First-principles data

## MnYC in P4/nmm
PET-OMat-S (machine-learned potential) results
mean atomic volume: 15 A^3/atom

## Hf2GeTiO8 in P-4m2
DFT (PBE) results
mean atomic volume: 11 A^3/atom

## Ni9Al3C in P4/mmm, +2.4% biaxial strain in the (001) plane
PET-OMat-S (machine-learned potential) results
mean atomic volume: 11 A^3/atom

## In3BP2As2 in Cm
PET-MAD-S 1.6 (machine-learned potential) results
mean atomic volume: 23 A^3/atom

## ordered Sn0.25Ge0.75 in P-4m2, -1% biaxial strain in the (100) plane
DFT (PBE) results
mean atomic volume: 27 A^3/atom

## Zn6MnO8 in Fm-3m
PET-OMat-S (machine-learned potential) results
mean atomic volume: 11 A^3/atom

## WN in I4/mmm
DFT (PBE) results
mean atomic volume: 12 A^3/atom
measured: WN (P-6m2): volume 10.23 Å³/atom (diffraction)

## Ni2PdPt in C2/m
DFT (PBEsol) results
mean atomic volume: 13 A^3/atom

## γ-Si3N4
DFT (PBEsol) results
mean atomic volume: 8 A^3/atom
measured: Si3N4 (P63/m): volume 10.39 Å³/atom (150 K, diffraction)

## 2H-GaCuO2, +1% biaxial strain in the (0001) plane
DFT (PBEsol) results
mean atomic volume: 11 A^3/atom
measured: unstrained GaCuO2 (R-3m): volume 11.32 Å³/atom (diffraction)

## GeSi3O8 in R3m
r2SCAN meta-GGA results
mean atomic volume: 18 A^3/atom

## VTi4N5 in Immm
DFT (PBEsol) results
mean atomic volume: 9 A^3/atom

## NbZr2CN2 in Imm2
PET-MAD-S 1.6 (machine-learned potential) results
mean atomic volume: 12 A^3/atom

## TaNSe in P21/c, +0.8% uniaxial strain along [010]
PET-MAD-S 1.6 (machine-learned potential) results
mean atomic volume: 15 A^3/atom

## MgGeN2 in P2_1/c, -2% biaxial strain in the (010) plane
DFT (PBE) results
mean atomic volume: 13 A^3/atom

## HfNbO4 in Pc
DFT (PBEsol) results
mean atomic volume: 11 A^3/atom

## NbFePb2O6 in P4/mmm
DFT (PBEsol) results
mean atomic volume: 12 A^3/atom

## RuTiO3 in R3c, at 5 GPa
DFT (PBEsol) results
mean atomic volume: 10 A^3/atom

## HgCdSeTe in Pmm2, -1% biaxial strain in the (001) plane
Stillinger-Weber (force field) results
mean atomic volume: 30 A^3/atom

## face-centered cubic Cd
PBE+SOC results
mean atomic volume: 22 A^3/atom
measured: Cd (P63/mmc): volume 21.59 Å³/atom (diffraction)

## ZrSiO4 in P2
DFT (PBE) results
mean atomic volume: 19 A^3/atom
measured: ZrSiO4 (I41/amd): volume 10.90 Å³/atom (diffraction)

## NbO2 in C2/m, -4.5% uniaxial strain along [001]
DFT (PBEsol) results
mean atomic volume: 13 A^3/atom
measured: unstrained NbO2 (I41/a): volume 11.72 Å³/atom (diffraction)

## ordered Ge0.25Si0.75 in P2/m
Tersoff (force field) results
mean atomic volume: 21 A^3/atom

## ordered Ge0.5Si0.5O2 in P321
PET-MAD-S 1.6+D3(BJ) (machine-learned potential) results
mean atomic volume: 16 A^3/atom

## Si-XII
r2SCAN+rVV10 results
mean atomic volume: 18 A^3/atom
measured: Si (Fd-3m): volume 20.02 Å³/atom (diffraction)

## TiO2 in P3_221
PET-OMAD-S+D3(BJ) (machine-learned potential) results
mean atomic volume: 19 A^3/atom
measured: TiO2 (P42/mnm): volume 10.38 Å³/atom (diffraction)

## CrV3P3 in C2/m
DFT (PBE) results
mean atomic volume: 13 A^3/atom

## TiBeCTe in R3m
rev-vdW-DF2 results
mean atomic volume: 16 A^3/atom

## Ga6N3P2As in P3m1, +1.2% biaxial strain in the (0001) plane
PET-OMat-S (machine-learned potential) results
mean atomic volume: 17 A^3/atom

## CrP in P6_3/mmc
MACE-MPA-0 (machine-learned potential) results
mean atomic volume: 12 A^3/atom
measured: CrP (Pnma): volume 12.47 Å³/atom (diffraction)

## NbTi2Ba3O9 in Cmmm
DFT (PBEsol) results
mean atomic volume: 13 A^3/atom

## wurtzite ZnS in P63mc, -2% uniaxial strain along [11-20]
SevenNet-0+D3(BJ) (machine-learned potential) results
mean atomic volume: 19 A^3/atom
measured: unstrained ZnS (P63mc): volume 19.81 Å³/atom (diffraction)